DFT results

crystal  symmetry  case  method  volume [Å³ per atom]  measured
ordered Zn0.5Cd0.5At2  P2/m  -  rVV10  38  -
rhombohedral KNbO3  R3m  -  GGA-PBEsol  13  KNbO3 (P4mm): volume 12.98 Å³/atom (diffraction)
PdPtSi  F-43m  -  PET-OMAD-S (machine-learned potential)  15  -
Pt3Li2  P-3m1  -  r²SCAN  14  -
Rh2In3  P-3m1  at p = 8 GPa  PET-OMat-S (machine-learned potential)  19  -
Ga3AlSb3As  Cm  -  HISS  27  -
MgAu6In  P-6m2  -  r²SCAN  18  -
VWB2  Amm2  at p = 10 GPa  r²SCAN  9  -
ordered Ba0.5Ca0.5F  R-3m  -  GGA-PBEsol  26  -
rock-salt HfN  Fm-3m  -2.4% uniaxial strain along [111]  r²SCAN  11  unstrained HfN (Fm-3m): volume 11.53 Å³/atom (diffraction)
chalcopyrite CdGeP2  I-42d  +1% biaxial strain parallel to (001)  LDA  22  unstrained CdGeP2 (I-42d): volume 22.15 Å³/atom (diffraction)
CrB-type TaB  -  -  LDA  11  volume 11.21 Å³/atom (diffraction)
HfTi2Pt9  P-3m1  -  GGA-PBEsol  15  -
PtAg2In  I-4m2  -  HSEsol+SOC  17  -
RuNbCN  Amm2  -  GGA-PBEsol  10  -
Mg2PtAg  P4/mmm  -  WC  17  -
RhPd  R-3m  -  vdW-DF2  16  -
RbK2Br3  P-3m1  -  GGA-PBEsol  37  -
H2HgF4  C2/m  at p = 3 GPa  HSE06+D3  11  -
LiNbO3-type MgTiO3  R3c  +1% uniaxial strain along [11-20]  GGA-PBEsol  10  unstrained MgTiO3 (R-3): volume 10.25 Å³/atom (diffraction)
LiScS2  P-3m1  -  LDA  17  -
Sr4PtAu  P4/mmm  -  GGA-PBEsol  34  -
Ti3Pd5  P4/mmm  +1.6% biaxial strain parallel to (110)  BEEF-vdW  16  -
Hf4MoPd  P4/mmm  -  MACE-MPA-0 (machine-learned potential)  20  -
VCrW  Fmm2  -  SevenNet-0 (machine-learned potential)  14  -
Pd5Ag3  Cmmm  -  rMS-RPBEl  16  -
PtAgIn6  P-6m2  -  HSE12s+SOC  24  -
Ca2ZnO3  P-3m1  -  r2SCAN+D4  12  -
Li2RaPbSe4  I-42m  -  r2SCAN+SOC  29  -
Au2MgSiTe4  I-4  -  WC  30  -
FrBaF3  R3c  -  r²SCAN  25  -
ordered InP0.25As0.25Sb0.5  Pmm2  at p = 1.5 GPa  GGA-PBEsol  30  -